compound & space group & experimental value & theory & result \\
\hline
dipotassium disilicate (K$_{2}$Si$_{2}$O$_{5}$) & Cc, No. 9 & formation enthalpy -2508.7 kJ/mol (monoclinic, 298 K) & r2SCAN+D3 & enthalpy of formation -2.77 eV per atom \\
NaBa$_{2}$Cu$_{3}$S$_{5}$ & C2/m, No. 12 & - & B3LYP & calculated smallest valence-to-conduction band separation at the same k-point 2.45 eV \\
barium manganese trioxide (BaMnO$_{3}$) & P6$_{3}$mc, No. 186 & - & r2SCAN+rVV10 & cohesive energy E$_{coh}$ 5.54 eV per atom \\
cubic boron monoarsenide & F$\bar{4}$3m, No. 216 & smallest direct gap 4.12 eV (298 K, ellipsometry) & r2SCAN+rVV10 & calculated smallest valence-to-conduction band separation at the same k-point 3.43 eV \\
α-lithium iridate & - & - & r2SCANh & elastic stiffness constant C$_{33}$ 199 GPa; elastic stiffness constant C$_{44}$ 55.4 GPa; elastic stiffness constant C$_{66}$ 103 GPa \\
covellite cupric sulfide & - & formation enthalpy -53 kJ/mol, or -0.275 eV/atom (hexagonal) & vdW-DF3-opt2 & enthalpy of formation -0.25 eV per atom \\
skutterudite cobalt triphosphide & - & volume 14.33 Å³/atom (diffraction) & DFT-r2SCAN & mean atomic volume 14.2 Å³/atom \\
orthorhombic VIr & - & - & optB86b-vdW & total magnetic moment per atom 0.00 μB per atom \\
tetragonal bismuthyl bromide & - & formation enthalpy -297 kJ/mol & vdW-DF2 & enthalpy of formation -1.23 eV per atom \\
TaMn$_{2}$ & P6$_{3}$/mmc, No. 194 & - & optB86b-vdW & spin moment per Ta atom 0.01 μB; spin moment per Mn atom 0.83 μB \\
dicobalt boride (Co$_{2}$B) & I4/mcm, No. 140 & - & DFT-r2SCAN & enthalpy of formation -0.18 eV per atom \\
LaCoGe$_{3}$ & I4mm, No. 107 & a = 4.351, c = 9.872 Å (tetragonal BaNiSn3 type, 300 K, powder X-ray diffraction) & r2SCANh & a 4.330 angstrom; lattice parameter c 9.795 angstrom \\